First-principles data

MACE-MPA-0 (machine-learned potential) gives GaAl4P4As (space group Cm) a lowest optical phonon frequency at Γ (imaginary shown as negative) of 88.85 cm^-1.
DFT-PBE predicts that a neutral interstitial H atom (H_i) in PtTl2 (space group I4/mcm) (Tl-rich case, periodic cell with 24 atoms) has a defect formation energy of 0.36 eV.
DFT-r2SCAN gives a neutral C monovacancy (V_C) (4-fold site) in Si3CGe2 (space group P3m1) (36 atoms per supercell, pure elements as reference) (remark: doubtful: it includes the strain energy of another functional's geometry) a defect formation energy of -1.24 eV.
Stillinger-Weber (force field) gives Cd2ZnS2Se (space group I-4m2) an atomic volume of 23.9 Å³ per atom.
DFT-PBEsol predicts that a Bi-on-Sn substitution (Bi_Sn) in zinc-blende SnC (substitution level 1/16) has an energy of substitution of 2.49 eV.
DFT-PBE gives a neutral Nb-on-Mo antisite in NbMoN2 (space group P63/mmc) (32-atom cell) an average outward relaxation of the first-neighbor shell around the defect of 0.014 Å and a displacement d_max of the most displaced host atom of 0.016 Å.
HSE06@PBE gives a (010) slab of AgTlTe (space group Pnma) (d_slab = 7.4 Å) (remark: doubtful: the cells may differ in a second way, such as a distortion that only some of them made, so their differences needn't come from the stated change) a theoretical band-gap energy of 1.49 eV.
SCAN gives InAlGa2O6 (space group R3) (remark: doubtful: it includes the strain energy of another functional's geometry) an InAl3O6–InGa3O6 mixing energy (R3 endmembers as reference) of 2.792 meV per atom.
DFT-PBE gives Ru3IrO8 (space group C2/m) a N(E) within ~0.4 eV of EF of 0.533 states/eV per atom.
PBEsol0 gives HfSnO4 (space group I41/amd) a theoretical maximum bandgap in the neighbourhood of the Fermi energy of 4.692 eV and a theoretical HOMO-LUMO energy gap ΔEHL of 4.692 eV.
DFT-PBEsol gives a (11-20) slab of ScTaC2 (space group R-3m) (d_slab = 6.3 Å) a mean NN distance of 2.093 Å, a height difference between the highest and lowest nuclei in the film of 4.706 Å and a shortest interatomic distance of 2.029 Å.
DFT-HSE06 gives K2NaInP2 (space group C2/c) a theoretical maximum bandgap in the neighbourhood of the Fermi energy of 1.764 eV and a theoretical HOMO-LUMO energy gap ΔEHL of 1.764 eV.
PET-OMat-S (machine-learned potential) predicts that In3Ga3As4PSb (space group Pm) has a bulk modulus B of 52 GPa.
SevenNet-l3i5 (machine-learned potential) predicts that a (111) slab of CaF2-type CoSi2 (d_slab = 9.2 Å) has an E_surf of 1.35 J m⁻².
vdW-DF-cx gives the (001) surface of rock-salt NaCl (space group Fm-3m) (8.4 Å film) a theoretical band-gap energy of 5.32 eV. When bulk NaCl (Fm-3m) is measured, the band gap is 9.0 eV.
PET-OMAD-S (machine-learned potential) predicts that Sr3Ca3Au2Zn2 (space group Amm2) has an atomic volume of 29.5 Å³ per atom.
PW91 predicts that a (100) slab of YNi2Si2 (space group I4/mmm) (d_slab = 6.0 Å) has a N(E) within ~0.2 eV of EF of 0.694 states/eV per atom.
AM05 gives a Hf-on-Ca substitution (Hf_Ca) (14-fold site) in Ca2CdGe (space group Fmmm) (25% Hf doping) (remark: doubtful: the average over energy may be far from the value at the Fermi level itself, and can even change the other way) a N(E) within ~0.4 eV of EF of 0.480 states/eV per atom.
SevenNet-l3i5+D3(BJ) (machine-learned potential) predicts that Mg2HgZnSe4 (space group Cm) has a GH of 14.43 GPa and an E_VRH of 39.50 GPa.
DFT-PBEsol predicts that an ultrathin sheet of Si3H (outermost H replaced by Br) has an E_vac − E_CBM of 4.52 eV.
PW91 gives ScAlN2 (space group P4/mmm) an atomic volume of 10.1 Å³ per atom.
SevenNet-l3i5 (machine-learned potential) predicts that a (100) slab of Hf4CN (space group Cmmm) (d_slab = 7.5 Å) has an E_surf of 1.42 J m⁻².
HSE06@PBE predicts that a (100) slab of o-HfO2 (space group Pca21) (d_slab = 10.4 Å) has a theoretical band-gap energy of 5.98 eV. In the lab, HfO2 (phase not stated) shows a band gap of 5.6 eV (approximate, gate dielectric).
DFT-PBEsol predicts that Nb4SiGe2Sn3 (space group Imm2) has a Nb–neighbour distance averaged over the 4 closest atoms of 2.573 Å.